Computed values

1. Al₂PSb (P-4m2, tetragonal): PBEsol lowest Γ-point phonon frequency excluding acoustic modes (imaginary reported as negative) 90.38 cm⁻¹, Tr(κL)/3 at 300 K 32.52 W/m-K, 300 K lattice thermal conductivity (LTC) transverse to the c axis 36.38 W/m-K, lattice thermal conductivity κL along c at 300 K 24.79 W/m-K, lattice thermal conductivity (κxx + κyy + κzz)/3 at 300 K with one isotope per element 33.32 W/m-K
2. SnGeSSe (R3m, rhombohedral), +3% biaxial strain in the (0001) plane: RPBE average volume per atom 27.1 Å3/atom
3. TaNbMo₂ (Fm-3m, cubic): MACE-MPA-0 (machine-learned potential) formation energy per atom -0.15 eV per atom
4. niobium carbide (P6₃/mmc, hexagonal): PBE average DOS within approximately ±0.2 eV of the Fermi level 0.485 states/eV per atom
5. NbMoSiC (P-6m2), on the lattice of NbMoAlC: PBEsol average DOS within approximately ±0.2 eV of the Fermi level 0.733 states/eV per atom
6. NaLiNb₂O₆ (R3, rhombohedral): GW (G0W0 from PBE) theoretical VBM–CBM gap 5.91 eV
7. cesium peroxide (Immm, orthorhombic), +2.4% biaxial strain in the (001) plane, other dimensions held: HSE06@PBE theoretical direct band gap 3.305 eV
8. InBPSb (R3m, rhombohedral), +3% biaxial strain in the (0001) plane: PBEsol hole effective mass (harmonic mean over directions) 0.122 m₀, Voigt–Reuss–Hill shear modulus 42.90 GPa, Young's modulus (Voigt–Reuss–Hill average) 104.7 GPa, elastic modulus C11 116.5 GPa, elastic modulus C12 27.93 GPa
9. zinc-blende SiGe (F-43m), +1% biaxial strain in the (001) plane, other dimensions held: GFN1-xTB (tight binding) hole effective mass (harmonic mean over directions) 0.201 m₀, ΔE vs. the undeformed cell 2.421 meV atom⁻¹, average in-plane stress (tensile positive) 1.615 GPa
10. CdBeSSe (P3m1, trigonal): PBEsol theoretical VBM–CBM gap 1.82 eV
11. HfTiN2 (R3m): PBEsol a-axis length 3.336 Å, unit-cell edge length c 16.30 Å, volumetric mass density 8.066 g cm⁻³, ⟨dNN⟩ 2.012 Å
12. ZrWAlC (P-6m2, hexagonal): PBEsol bulk elastic modulus 174 GPa
13. zincblende cadmium sulfide (F-43m, cubic), -1.2% biaxial strain in the (001) plane: PBEsol theoretical VBM–CBM gap 0.95 eV; vs experiment: unstrained CdS (F-43m): band gap 2.5 eV
14. palladium (Fm-3m, cubic): PBEsol electron-phonon coupling constant λ 0.343, conduction-electron mean free path at 300 K 7.582 nm
15. HfTaNb₂C₄ (I-4m2, tetragonal): r2SCAN average DOS within approximately ±0.2 eV of the Fermi level 0.289 states/eV per atom, Voigt–Reuss–Hill shear modulus 222.4 GPa, Young's modulus (Voigt–Reuss–Hill average) 535.8 GPa, elastic modulus C11 668.9 GPa, elastic modulus C12 117.3 GPa, elastic modulus C13 118.0 GPa
16. rutile-type silica: PET-OMAD-S (machine-learned potential) Tr(κL)/3 at 300 K 80.97 W/m-K, 300 K lattice thermal conductivity (LTC) transverse to the c axis 64.65 W/m-K, lattice thermal conductivity κL along c at 300 K 113.6 W/m-K, lattice thermal conductivity (κxx + κyy + κzz)/3 at 300 K with one isotope per element 82.76 W/m-K; vs experiment: thermal conductivity 80 W/(m K) (single crystal, 295 K, time-domain thermoreflectance)